Simulation summary

Within optB88-vdW, In replacing Sn (InSn) in monoclinic PtSnS$_2$Se$_2$ (Pm) (1 out of 4) (remark: doubtful: it includes the strain energy of another functional's geometry) is found to have a substitution energy of 0.27 eV.

A sheet of orthorhombic MoSnS$_4$ (Pmmn) (layer count 2) was studied in PBE+D3(BJ), where its cleavage energy equals 0.47 J/m².

Within mBJ, O replacing As (OAs) in tetragonal Al$_3$NAs$_2$ (I-4m2) (1 out of 10) is found to have a calculated widest gap near the Fermi level of 1.033 eV and a calculated gap between filled and empty levels of 0.000 eV.

A (0001)-oriented surface of hexagonal LiHg$_3$ (P6$_3$/mmc) (4.8 Å thick layer) was studied in r²SCAN (remark: doubtful), where its density of states within about 0.2 eV of the Fermi level equals 0.597 states/eV per atom.

Within MACE-MPA-0 (machine-learned potential), In replacing Sn (InSn) in tetragonal SnSi$_5$ (I-4m2) (1 out of 5) is found to have a substitution energy of 0.32 eV.

Within PBEsol, a (100)-oriented surface of orthorhombic MoWNbSi$_6$ (Fmm2) (4.6 Å thick layer) is found to have a surface energy of 2.31 J/m².

When In0.6Al0.4P (alloy, P63mc) is measured, the band gap is 2.23 eV (nanostructure, 300 K, photoluminescence). Within HSE06@PBE, orthorhombic ordered In$_{0.6}$Al$_{0.4}$P (Imm2) is found to have a calculated widest gap near the Fermi level of 1.911 eV and a calculated gap between filled and empty levels of 1.911 eV.

Within HSE06, ZnAl4HfN6 (Cm) is found to have a calculated band gap of 4.64 eV.

Within PBEsol, a neutral Ni vacancy in Al3FeCo2Ni2 (I4mm) (32-atom cell) is found to have a mean outward shift of the defect site's first shell of neighbours of -0.033 Å and a largest shift of a host atom of 0.099 Å.

Within PBE, rhombohedral BeGeAs$_2$ (R3m) is found to have a lowest optical phonon at the zone centre (negative if imaginary) of 73.15 cm⁻¹.

The (001) surface of MoSi2-type Au2Al (I4/mmm) (4.4 Å film) was studied in LDA (remark: doubtful: it includes the strain energy of another functional's geometry), where its surface energy equals 1.55 J/m².

Within LDA, a (001)-oriented surface of orthorhombic PbMg (Pmma) (16.0 Å thick layer) is found to have a work function of 3.77 eV.

Al replacing Ge (AlGe) in a sheet of GeGaSbTe$_4$ (1 out of 4) was studied in PBE (remark: doubtful), where its work function equals 4.81 eV.

ScInN2 (P4/mmm) was studied in LAK, where its shear modulus (Hill average) equals 118.1 GPa, its Young's modulus (Hill average) equals 292.3 GPa, its energy of mixing from InN and ScN in the Fm-3m structure equals 61.26 meV/atom, its Poisson's ratio (Hill average) equals 0.237, its longitudinal speed of sound in a polycrystal equals 7.380 km/s and its transverse speed of sound in a polycrystal equals 4.331 km/s.

Within PBEsol, tetragonal Ni$_2$Fe (I4/mmm) is found to have a bulk modulus of 210 GPa.

A (110)-oriented surface of L10 FeNi (5.2 Å thick layer) was studied in PBEsol, where its density of states within about 0.2 eV of the Fermi level equals 0.966 states/eV per atom, its spin polarisation near the Fermi level equals -66.23 % and its largest spin moment on one atom equals 2.902 μB.

Within r2SCAN+D3(BJ), rhombohedral Ga$_3$P$_3$H$_2$ (R3m) is found to have a hole mass (harmonic mean over directions) of 0.333 m_e.

Within r²SCAN, a neutral Y-on-Na antisite (YNa) in rhombohedral sodium yttrium sulfide (R-3m) (28-atom supercell) is found to have a mean outward shift of the defect site's first shell of neighbours of -0.103 Å and a largest shift of a host atom of 0.108 Å.

A (111)-oriented surface of L12 Au$_3$Li (4.6 Å thick layer) was studied in RPBE+D3 (remark: doubtful: it includes the strain energy of another functional's geometry), where its surface energy equals 1.32 J/m².

Within r2SCAN+rVV10, selenium at the bromine position (Se_{Br}) in RbSn2AsBr2 (P-6m2, hexagonal) (substitution level 1/8) (remark: doubtful: the moment doesn't fit the electron count, so bands are partly filled on this k-mesh) is found to have a net spin moment of the cell of 0.564 μB and a largest spin moment on one atom of 0.055 μB.

Within BLYP, Pt replacing Ni (PtNi) (next to 4 Co, 6 Cu and 2 Ni) in monoclinic Cu$_2$NiCo (Cm) (x_Pt = 25%) is found to have a density of states within about 0.4 eV of the Fermi level of 0.989 states/eV per atom, a spin polarisation near the Fermi level of -61.66 %, a net spin moment of the cell of 7.839 μB and a largest spin moment on one atom of 1.637 μB.

P replacing C (PC) (next to 2 Hf and 4 Zr) in tetragonal ordered Hf$_{0.5}$Zr$_{0.5}$C (P4/mmm) (1 out of 16) was studied in WC, where its density of states within about 0.4 eV of the Fermi level equals 0.167 states/eV per atom.

Within PBE, a (110)-oriented surface of LT-PtTiGe (4.2 Å thick layer) is found to have an electron affinity of 4.04 eV.

A sheet of monoclinic ordered ZrSe$_{1.5}$S$_{0.5}$ (Cm) (1-layer slab) was studied in PBE+D3(BJ), where its hole mass (harmonic mean over directions) equals 0.183 m_e.

LaYCl6 (P-6) was studied in PBE (remark: doubtful: the cell and its end members may not have kept one structure), where its energy of mixing from LaCl3 and YCl3 in the P63/m structure equals 15.87 meV/atom.

A sheet of monoclinic molybdenum sulfide selenide (C2/m) (1-layer slab) was studied in HSE06@PBE, where its electron affinity equals 3.58 eV.

Within PET-OMat-S (machine-learned potential), a neutral missing Nb atom (VNb) (next to 12 Co and 4 Nb) in tetragonal Co$_8$Nb$_3$Ti (P-4m2) (supercell size: 24 atoms, reference: pure elements) is found to have a defect formation energy of 2.34 eV.

Within PBE, TiMoN2 (P-6m2) is found to have a density of states within about 0.2 eV of the Fermi level of 0.341 states/eV per atom and a mean Fermi velocity of 2.088 10⁵ m/s.

Within PBEsol, Au replacing Ag (AuAg) (site 3 of 3) in monoclinic Sn$_2$Cu$_3$Ag$_3$ (Pm) (1 out of 12) is found to have a density of states within about 0.4 eV of the Fermi level of 0.246 states/eV per atom.

In the lab, undoped AlN (adamantine, P63mc) shows a band gap of 6.2 eV (300 K). Within HSE06@PBE, Ga replacing Al (GaAl) in layered hexagonal aluminum nitride (1 out of 16) is found to have a calculated widest gap near the Fermi level of 4.242 eV and a calculated gap between filled and empty levels of 4.242 eV.

A (0001) film of gallium oxide (thickness ≈ 9 Å, Y substituted for the outermost Ga) was studied in PBE, where its ionization potential equals 2.64 eV.

A neutral Ti vacancy (site 1 of 2) in Sr5ZrTi4O15 (R-3m) (25-atom cell) was studied in PBE, where its mean outward shift of the defect site's first shell of neighbours equals 0.093 Å and its largest shift of a host atom equals 0.203 Å.